DFT results

When ZrS2O6 (space group P-3m1) is calculated with DD-RSH-CAM, the calculated lowest direct band-gap energy E_dir is 6.862 eV.

We ran WC on La4PdO7 (space group C2/m) (under uniaxial strain of +1% in the [001] direction) and found that its calculated lowest direct band-gap energy E_dir is 0.761 eV.

We ran HSE06 on Cd2Hg6S5Se3 (space group P3m1) and found that its calculated lowest direct band-gap energy E_dir is 0.281 eV.

We ran HSE06+D3 on Xe (space group P63/mmc) and found that its calculated lowest direct band-gap energy E_dir is 7.382 eV. Experiment gives Xe (solid, Fm-3m) a band gap of 9.28 eV (exciton absorption spectrum).

We ran QSGW on LiRhS2 (space group R-3m) and found that its calculated lowest direct band-gap energy E_dir is 2.260 eV.

When AlAsSiS (space group P3m1) ((0001) biaxial strain, ε = -0.5%) is calculated with RS-DDH, the calculated lowest direct band-gap energy E_dir is 2.853 eV and the median energy of optical transitions is 5.712 eV.

We ran r²SCAN on CsKTi2O12I2 (space group C2) (+1.6% biaxial strain in the (001) plane) and found that its calculated lowest direct band-gap energy E_dir is 2.520 eV.

When coronene (C24H12) (P = 3 GPa) is calculated with HSE06+D3(BJ), the calculated lowest direct band-gap energy E_dir is 2.976 eV. As measured, C24H12 (P21/c) has an optical gap of 2.8 eV (film, 100 nm, electron energy-loss spectroscopy).

We ran HSE06 on MgCd4S4Te (space group R3m) (+1.2% uniaxial strain along [0001]) and found that its calculated lowest direct band-gap energy E_dir is 0.758 eV, its E_strain is 0.811 meV/atom and its uniaxial normal stress (compression negative) is 0.816 GPa.

We ran GGA-PBEsol on In4Ga2AlAs7 (space group C2) ((001) biaxial strain, ε = -1.6%) and found that its calculated lowest direct band-gap energy E_dir is 0.207 eV.

When CAl4Cl6O (space group R3m) (P = 0.5 GPa) is calculated with HSE06+D3, the calculated lowest direct band-gap energy E_dir is 3.373 eV.

We ran LDA on PbSnCd2Se4 (space group R3m) (remark: doubtful: the gap is so narrow that the bands may be crossed or inverted) and found that its calculated lowest direct band-gap energy E_dir is 0.416 eV.

When Ge2H7NS (space group Cc) is calculated with B1WC, the calculated lowest direct band-gap energy E_dir is 4.018 eV.

We ran DD-RSH-CAM on C2N2S2Se (space group Pnma) (P = 1 GPa) and found that its calculated lowest direct band-gap energy E_dir is 4.413 eV.

We ran revM11 on AgZn2ScSe4 (space group Pm) and found that its calculated lowest direct band-gap energy E_dir is 6.415 eV.

When cubic ZnO2 (under uniaxial strain of +1.5% in the [111] direction) is calculated with mTASK, the calculated lowest direct band-gap energy E_dir is 4.162 eV.